Compound; Space group; System; Method; Remark; Result; measured
Co2 Sn1 Zn1 (110) surface; #123; 4.3 Å film; DFT-PBEsol; -; "mean distance to the nearest neighbour 2.490 Å; distance between the film's outermost nuclei 3.497 Å; shortest distance between two atoms 2.427 Å"; -
double perovskite Cs2AgInF6; #225; O-on-F substitution, 16.7% O; DFT-PBEsol; -; "net spin moment of the cell 0.983 μB; largest spin moment on one atom 0.401 μB"; -
ordered Si0.5Sn0.25Ge0.25 (110) surface; #123; 10.9 Å film; DFT-PBEsol; -; work function 4.37 eV; -
Al1 As6 Ga5; #146; neutral Ga-on-Al antisite defect, 48-atom cell; DFT-PBE; -; "mean outward shift of the defect site's first shell of neighbours 0.007 Å; largest shift of a host atom 0.009 Å"; -
C2 Hf1 Si1 (11-20) surface; #156; 6.7 Å film; HSE03; -; calculated band gap 1.46 eV; -
Hf2 S5 Te1 Zr1; #156; neutral Te vacancy, 36-atom cell; PBE+D3(BJ); -; "mean outward shift of the defect site's first shell of neighbours -0.016 Å; largest shift of a host atom 0.074 Å"; -
ordered Sn0.375Si0.125Ge0.5; #8; -; DFT-PBE; -; "lattice constant a 15.76 Å; lattice constant b 4.295 Å; lattice constant c 7.431 Å"; -
ordered In0.6Al0.4P0.2As0.8; #8; Ga-on-Al substitution (site 2 of 2), 1 in 6; DFT (LDA); doubtful: it includes the strain energy of another functional's geometry; substitution energy 0.37 eV; -
Ag1 Au3 In1; #156; -; PBE+D3(BJ); doubtful: it includes the strain energy of another functional's geometry; formation energy 0.00 eV per atom; -
ordered GeS0.5Se0.5; #26; 2D sheet, 2 layers; HSE06@PBE; -; calculated smallest direct gap 1.810 eV; bulk GeS0.5Se0.5 (alloy, Pnma): smallest direct gap = 1.38 eV (polarised absorption and photoreflectance)
In3 K1; #225; -; DFT-PBEsol; doubtful; density of states within about 0.4 eV of the Fermi level 0.316 states/eV per atom; -
cobalt trifluoride (10-10) surface; #167; 7.4 Å film; PBE+U; not the ground state; ionization energy 8.27 eV; -
Ge1 Si1 Ti1 (110) surface; #22; 6.3 Å film; DFT-PBEsol; -; density of states within about 0.2 eV of the Fermi level 0.475 states/eV per atom; -
Co1 Fe2 Ni1 (110) surface; #123; 4.1 Å film; DFT (LDA); -; "density of states within about 0.2 eV of the Fermi level 0.876 states/eV per atom; spin polarisation near the Fermi level -64.16 %; largest spin moment on one atom 2.898 μB"; -
ordered ZnSe0.5Te0.5; #160; neutral Se vacancy, 28-atom cell, from the pure elements; MACE-MPA-0 (machine-learned potential); -; formation energy 3.30 eV; -
antimony selenoiodide; #62; -; r²SCAN+D3(BJ); -; "lattice constant a 8.837 Å; lattice constant b 4.139 Å; lattice constant c 10.53 Å"; a = 8.708, b = 4.131, c = 10.422 Å (on the paper's own axes)